DFT results

## 3C-CSi(110) surface, H-capped slab of thickness 13.9 Å
HSE06@PBE results
calculated bandgap: 2.6 eV
experiment: bulk CSi (β (cubic, diamond-type), F-43m): band gap 2.2 eV

## BLiO2(010) surface (P21/c), d_slab = 10.9 Å
LAK results
calculated bandgap: 5.9 eV
experiment: bulk BLiO2 (P21/c): optical gap 7.56 eV (vacuum-UV transmission cutoff)

## CoAuSi2 (Pmn21)
BLYP results
calculated bandgap: 0.0 eV

## HfTaS2Te2 (P2/m), sheet, 2 layers
optB86b-vdW results
calculated bandgap: 0.0 eV

## AuF6Li(10-10) surface (R-3), d_slab = 5.8 Å
HSE06@PBE results
calculated bandgap: 2.9 eV

## HgSe, (110) film, about 9 Å thick, with Te for the outermost Se
HSE06 results
calculated bandgap: 1.2 eV

## Mg3Cd, (111) film, about 13 Å thick, with Sn for the outermost Cd
GGA-PBE results
calculated bandgap: 0.0 eV

## GaSSeTl (P3m1), atomically thin sheet, N = 3 layers
PBE+D3(BJ) results
calculated bandgap: 0.0 eV

## SSeZr (R3m), atomically thin sheet, N = 3 layers
PBE+D3(BJ) results
calculated bandgap: 0.2 eV
experiment: SSeZr (P-3m1): band gap 1.46 eV (single crystal, n-type, approximate)

## HfS4Se4Zr3 (C2)
revTPSS results
calculated bandgap: 0.3 eV

## AlGa3N2P2(010) surface (Cm), d_slab = 7.0 Å
HSE06@PBE results
calculated bandgap: 2.6 eV

## GaO3Y (R-3c)
PBE0@PBE results
calculated bandgap: 6.0 eV

## AlC2Nb4Ti(11-20) surface (P-6m2), d_slab = 7.7 Å
vdW-DF-cx results
calculated bandgap: 0.0 eV

## Au7Cs3RbSn2 (R3m)
GGA-PBEsol results
calculated bandgap: 0.0 eV

## Sc3Al2N5 (Immm)
HSE06+D3(BJ)-ATM results
calculated bandgap: 1.7 eV

## PtS2Se2Sn (P2/m), atomically thin sheet, 1 monolayer
HSE06@PBE results
calculated bandgap: 1.4 eV

## NRe3(11-20) surface (P-6m2), d_slab = 5.6 Å
GGA-PBEsol results
calculated bandgap: 0.0 eV

## Ru2Rh (Cmcm), (001) surface, 6.4 Å film
r²SCAN results
calculated bandgap: 0.0 eV

## 3R-NbS2, atomically thin sheet, 1 monolayer
GGA-PBE results
calculated bandgap: 0.0 eV
experiment: bulk NbS2 (2H, P63/mmc): band gap 0 eV (a metal, no gap)

## wurtzite ZnO (P63mc), (10-10) surface, 5.7 Å film
HSE06@PBE results
calculated bandgap: 3.0 eV
experiment: bulk ZnO (P63mc): band gap 3.4 eV

## Ge2Ta(001) surface (Fddd), d_slab = 8.9 Å
GGA-PBEsol results
calculated bandgap: 0.0 eV
experiment: bulk Ge2Ta (phase not stated): band gap 0 eV (metallic, no gap)

## polar orthorhombic O2Zr(100) surface, d_slab = 5.2 Å
HSE06@PBE results
calculated bandgap: 5.7 eV
experiment: bulk O2Zr (phase not stated): band gap 5.8 eV

## Hg3MgS4 (P3m1)
PW91 results
remark: doubtful: the gap is so narrow that the bands may be crossed or inverted
calculated bandgap: 0.1 eV

## Na3As-type Li3P
HSE06 results
calculated bandgap: 1.3 eV

## S4TiZr(010) surface (P21/m), d_slab = 5.5 Å
GGA-PBEsol results
calculated bandgap: 0.5 eV

## B2 AuLu(110) surface (Pm-3m), d_slab = 7.4 Å
GGA-PBEsol results
calculated bandgap: 0.0 eV
experiment: bulk AuLu (CsCl type, Pm-3m): band gap 0 eV (a metal, no gap)

## Sr2CN2Cl2 (C2/m)
HSE06@PBE results
calculated bandgap: 5.5 eV

## Br3CsPb(100) surface (I4/mcm), d_slab = 16.6 Å
LDA results
calculated bandgap: 2.1 eV

## A-type O3Y2(0001) surface, d_slab = 11.6 Å
HSE06@PBE results
calculated bandgap: 5.9 eV
experiment: bulk O3Y2 (Ia-3): band gap 5.6 eV (approximate value)

## As2MoNb (P-3m1)
RPBE results
calculated bandgap: 0.0 eV

## Cu3SSe3Ta (R3m)
HSE06 results
calculated bandgap: 2.5 eV

## Ga3Te2Se, sheet
HSE06@PBE results
calculated bandgap: 2.2 eV